formula & space group & system & measured & functional & result \\
\hline
cubic Sn$_3$As$_4$ & #215 & - & - & r²SCAN+rVV10 & formation energy -0.1 eV per atom \\
rhombohedral Sr$_2$Cu$_2$S$_3$ & #166 & no spin & - & PBE & formation energy -1.3 eV per atom \\
monoclinic Rb$_2$TlLuF$_6$ & #14 & - & - & HSE06 & volume 21 Å³ per atom \\
orthorhombic LuPdGa$_2$ & #63 & - & - & r²SCAN & formation energy -0.8 eV per atom \\
monoclinic ScHfTi$_2$N$_5$ & #8 & - & - & HSE06 & calculated band gap 1.7 eV \\
orthorhombic Na$_5$InO$_4$ & #59 & - & - & r²SCAN & bulk modulus 56 GPa \\
orthorhombic CaTiN$_2$ & #59 & - & - & an optimally tuned hybrid & calculated band gap 1.8 eV \\
LiCaBi & F-43m & - & - & HSE06 & calculated least direct gap 2.00 eV \\
orthorhombic SrHf$_2$O$_4$F$_2$ & #71 & - & - & r²SCAN+rVV10 & formation energy -3.8 eV per atom \\
orthorhombic Pd$_6$PtHg$_2$Tl & #65 & - & - & r²SCAN & bulk modulus 151 GPa \\
orthorhombic Cs$_2$Au$_3$In & #51 & - & - & PBE & volume 32 Å³ per atom \\
Ag3Co2F7 & Cm & - & - & r²SCAN+U & net magnetic moment 0.0 μB per atom \\
(POCl3)2(Cl2) & P-1 & - & - & r²SCAN+D4 & density 1.99 g/cm³; energy above competing phases 18 meV/atom \\
orthorhombic silicon disulfide & #72 & - & volume 24.96 Å³/atom (diffraction) & r²SCAN & volume 27 Å³ per atom \\
trigonal CeRhPt$_2$ & #152 & - & - & r²SCAN & density 15.17 g/cm³; energy above competing phases 16 meV/atom; cohesive energy 6.11 eV/atom; states at Fermi level 0.80 per eV per atom \\
Mn3ScCr2O9 & P63cm & - & - & r²SCAN & magnetisation with spins free to turn 0.00 T; lead of the lowest order, collinear or not, over parallel spins 92 meV per magnetic atom \\